First-principles data

Within PET-OMat-S (machine-learned potential), Mg7ZnO8 (P2/m, no. 10) is found to have a volume of 9.7 Å³ per atom.
Within HSE06, In3GaP2As2 (P-4m2) (+4.5% shear strain between [100] and [001]) (remark: doubtful: the step to a band edge, which was taken from another method's bands, may not hold here) is found to have a theoretical smallest direct gap of 0.435 eV.
Within r2SCAN, MgY2O4 (I4/mmm, no. 139) (8 GPa) is found to have a theoretical smallest direct gap of 3.622 eV.
Pt6GeSi2 (P-62m, no. 189) ((0001) plane strained biaxially by -1%) was studied in AM05, where its density of states within about 0.2 eV of the Fermi level equals 0.232 states/eV per atom.
Hg2WO4 (C2/c, no. 15) was studied in PBE0@PBE, where its theoretical smallest direct gap equals 3.474 eV.
Within PBEsol, HfZr4O10 (I4/mmm, no. 139) ((001) plane strained biaxially by -1.5%) is found to have a theoretical band gap of 3.19 eV.
Experiment gives YNbO4 (C2/c) at ambient pressure an optical gap of 4.4 eV (luminescence excitation spectrum). YNbO4 (P-4m2, no. 115) (1.5 GPa) was studied in HSE06@PBE, where its theoretical band gap equals 3.86 eV.
Experimentally, unstrained TiN (Fm-3m) has a volume of 9.51 Å³/atom (diffraction). TiN (uniaxial [001] strain of +1.5%) was studied in PBE, where its volume equals 9.7 Å³ per atom.